DFT results

Q: What does PBE give for ruthenium platinum nickel silicide (RuPtNi2Si4) [Pm] (+3% strain along [100], no Poisson relaxation)?
A: The average DOS within approximately ±0.2 eV of the Fermi level is 0.332 states/eV per atom, the energy difference ΔE with respect to the unstrained lattice is 10.39 meV per atom and the σ (uniaxial, tension positive) is 8.313 GPa.

Task: estimate the MACE-MPA-0+D3(BJ) (machine-learned potential) result for Mo3WS5Se3 [P3m1] (+1.6% biaxial strain in the (0001) plane, other dimensions held).
Answer: energy difference ΔE with respect to the unstrained lattice 8.453 meV per atom and average in-plane stress (σxx + σyy)/2 (tensile > 0) 4.369 GPa

Task: estimate the r2SCAN result for GaB2AsSb2 [P3m1].
Answer: average volume per atom 20 Å³ per atom

Task: estimate the PBEsol result for CaPd5 [P6/mmm] (+0.8% biaxial strain in the (0001) plane).
Answer: minimum optical phonon frequency ω_min at the Γ point (imaginary modes negative) 52.98 1/cm

Task: estimate the BLYP result for WVO4 [Pmn21] (+3% biaxial strain in the (010) plane).
Answer: magnetization M 0.3 μ_B/atom

Task: estimate the r2SCAN+rVV10 result for In4PAsSb2 [I-4].
Answer: calculated minimum direct band gap 0.425 eV

Q: What does r2SCAN+rVV10 give for lead oxide (PbO) [P4/nmm]?
A: The density ρ is 10.05 g cm⁻³, the mean nearest-neighbor separation is 2.223 angstrom, the a is 3.483 angstrom, the unit-cell parameter c is 6.078 angstrom and the average of the 4 shortest interatomic distances from the Pb site is 2.451 angstrom.
As measured, it has a density of 9.334 g/cm³ (litharge, 300 K, X-ray cell volume) and a = 3.964 Å (litharge (red, α, B10 type)).

Task: estimate the rigid-ion Morse (force field) result for Ge3SiO8 [Immm] (-3.6% uniaxial deformation along [100]).
Answer: energy difference ΔE with respect to the unstrained lattice 19.02 meV per atom and σ (uniaxial, tension positive) -19.11 GPa

Q: What does LDA give for BAl3N4 [P3m1]?
A: The mh* (harmonic average over directions) is 0.766 m_e.

Q: What does PET-OMat-S (machine-learned potential) give for hexagonal-diamond Ge [P63/mmc] (+3.6% biaxial strain in the (10-10) plane, other dimensions held)?
A: The minimum optical phonon frequency ω_min at the Γ point (imaginary modes negative) is 59.34 1/cm.

Q: What does PBEsol give for Co2PdNi3 intermetallic [P3m1] (-3% (0001) biaxial strain)?
A: The lattice strain perpendicular to the (0001) planes is 1.921 %.

Task: estimate the PBEsol result for cadmium zinc sulfide (CdZnS2) [P3m1] (in the CdZnSe2 lattice) (remark: without LO-TO splitting).
Answer: highest-frequency Γ mode without LO–TO splitting 263 1/cm

Q: What does PW91 give for lithium magnesium phosphide (LiMgP) [P4/nmm]?
A: The mh* (harmonic average over directions) is 0.572 m_e.

Q: What does PBEsol give for magnesium zinc oxide (MgZn5O6) [R3] (+3% (10-10) biaxial strain)?
A: The unit-cell parameter c is 16.10 angstrom, the density ρ is 5.076 g cm⁻³, the mean nearest-neighbor separation is 1.989 angstrom, the minimum distance from Mg to its nearest neighbors is 1.983 angstrom, the longest Mg bond length in the first coordination shell is 2.001 angstrom and the lattice strain perpendicular to the (10-10) planes is -3.088 %.

Task: estimate the HSE06 result for wurtzite CdO [P63mc].
Answer: calculated minimum direct band gap 1.119 eV
In the lab, CdO (Fm-3m) shows a smallest direct gap of 2.28 eV (100 K, thermoreflectance).

Q: What does HSEsol give for TiSiN2O [Cc] (+1% uniaxial strain along [001], other dimensions held)?
A: The calculated minimum direct band gap is 3.724 eV.